Computed values

At the r2SCAN meta-GGA level, ordered SnS₀.₄Se₀.₆ (space group #12) (same cell size and shape as Ge₅S₂Se₃) shows a mean distance to the nearest neighbour of 2.736 Å and a mean distance from the Sn site to its 6 nearest neighbours of 2.765 Å.
At the HSE06@PBE level, Ge₇Si₅ (space group #8) shows a calculated band gap of 1.06 eV.
Experimentally, PbZrO3 (Amm2) has a = 4.134, b = 5.89, c = 5.897 Å (diffraction, on the paper's own axes). Experimentally, unstrained PbZrO3 (Pbam) has a density of 8.3 g/cm³. According to DFT (PBEsol), PbZrO₃ (lead zirconate) (space group #38) (-0.75% uniaxial deformation along [010]) has a lattice constant a of 4.126 Å, a lattice constant b of 5.820 Å, a lattice constant c of 6.015 Å, a density of 7.966 g/cm³, a mean distance to the nearest neighbour of 2.097 Å and a shortest distance from Pb to its first shell of neighbours of 2.360 Å.
At the DFT (PBEsol) level, BaSrTi2O6 (space group P4mm) (+3% biaxial strain in the (001) plane, other dimensions held) shows a mean electron mass of 0.62 electron masses.
According to DFT (PBEsol), rocksalt magnesium oxide (+1% uniaxial deformation along [111]) has a hole mass (harmonic mean over directions) of 0.866 m_e, an energy relative to the unstrained cell of 0.888 meV/atom and a uniaxial stress, positive in tension of 3.359 GPa.
According to SCAN, ordered In₀.₇₅Ga₀.₂₅ (space group #65) (remark: doubtful) has a mean Fermi velocity of 12.07 10⁵ m/s.
According to PET-OMAD-S (machine-learned potential), HfRhSiP (space group #129) has a volume of 15.3 Å³ per atom.
At the r2SCAN meta-GGA level, TaWSi4 (space group Cmmm) (-2.25% uniaxial strain along [001], other dimensions held) (remark: without LO-TO splitting) shows a top optical phonon of 417 cm⁻¹.
According to DFT (PBEsol), LiMoN₂ (space group #160) ((101̄0) in-plane biaxial strain of +2%, no out-of-plane cell relaxation) has a density of states within about 0.2 eV of the Fermi level of 0.648 states/eV per atom and a mean Fermi velocity of 2.874 10⁵ m/s.
According to PET-MAD-S 1.6 (machine-learned potential), CsCdI₂Br (space group #47) (-1.2% uniaxial deformation along [010]) has an energy relative to the unstrained cell of 0.688 meV/atom and a uniaxial stress, positive in tension of -0.486 GPa.
According to HSE06 hybrid DFT, an atomically thin sheet of Ge₂PBr (+1.2% in-plane biaxial strain) has an ionization potential of 5.84 eV.
According to DFT (PBEsol), ErMg₂ (space group #194) has a net moment of 0.81 μB per atom.